First-principles data

When CoPdSi4 [R-3m] (-1% uniaxial strain along [0001]) is calculated with GGA-PBEsol, the average volume per atom is 14.0 Å3/atom. We ran GFN1-xTB (tight binding) on TiS2 [P-3m1] (remark: doubtful: it relaxed to a cell whose proportions differ from the given one's by over 8%) and found that its average volume per atom is 17.3 Å3/atom. In experiments on it, the volume is 18.96 Å³/atom (diffraction). When Hf2Ag [No. 69] is calculated with GGA-PBEsol, the density of states within about 0.4 eV of the Fermi energy is 0.510 states/eV per atom. We ran LAK on Sr2Ca2As2O [No. 35] (+2% equibiaxial strain in (100)) and found that its computed smallest direct gap is 1.911 eV. When Pd3Cu3Ge2 [R-3m] (at 4 GPa) is calculated with GGA-PBEsol, the density of states within about 0.2 eV of the Fermi energy is 0.407 states/eV per atom. When Mn2GaAlGe2 [No. 99] (-0.8% equibiaxial strain in (110)) is calculated with GGA-PBE, the total density of states (TDOS) at E_F is 0.654 states/eV per atom, the DOS spin polarization near E_F is -62.62 % and the maximum site-projected spin moment is 1.845 Bohr magnetons. We ran AM05 on SnZnTe2 [No. 186] and found that its formation energy from the elements is -0.12 eV atom⁻¹. We ran GGA-PBEsol on ScIrAs [No. 189] and found that its formation energy from the elements is -1.01 eV atom⁻¹. When Cd3S2Se [No. 8] is calculated with r²SCAN, the average volume per atom is 26.6 Å3/atom. When PbBeSSe [No. 25] is calculated with PET-OMat-S (machine-learned potential), the average volume per atom is 24.8 Å3/atom. We ran GGA-PBE on Ni3SnPbS2 [No. 166] (+1% equibiaxial strain in (0001)) and found that its lattice parameter a is 5.583 Å, its lattice parameter c is 13.85 Å, its crystal density is 7.543 g/cm³, its mean nearest-neighbour (NN) spacing is 2.367 Å, its shortest Pb–neighbor distance in the first coordination shell is 2.815 Å and its first-shell Pb bond distance (max.) is 2.815 Å. When GeSi7C8 [R3m] (-1% uniaxial strain along [0001]) is calculated with GFN1-xTB (tight binding), the m_e* is 0.61 m_0. We ran GGA-PBE on Zn2HfSnO6 [No. 146] (+1% equibiaxial strain in (0001)) and found that its energy difference ΔE with respect to the unstrained lattice is 2.392 meV per atom and its average in-plane stress (σ_xx + σ_yy)/2 (tensile > 0) is 3.180 GPa. When In8P5As2Sb [No. 160] is calculated with GGA-PBEsol, the average volume per atom is 27.1 Å3/atom. We ran PET-OMat-S (machine-learned potential) on Ag2PbSnSe4 [No. 82] ([110]–[001] shear strain: +2.25%) and found that its energy difference ΔE with respect to the unstrained lattice is -0.385 meV per atom and its shearing stress (τ) is -0.066 GPa. We ran GGA-PBEsol on CoZnOS [No. 156] (+2.4% biaxial strain in (0001), no Poisson relaxation) and found that its density of states within about 0.2 eV of the Fermi energy is 0.656 states/eV per atom, its ⟨v_F⟩ is 1.222 10⁵ m/s, its DOS spin polarization near E_F is -93.03 %, its maximum site-projected spin moment is 2.455 Bohr magnetons, its energy difference ΔE with respect to the unstrained lattice is 9.678 meV per atom and its average in-plane stress (σ_xx + σ_yy)/2 (tensile > 0) is 4.377 GPa.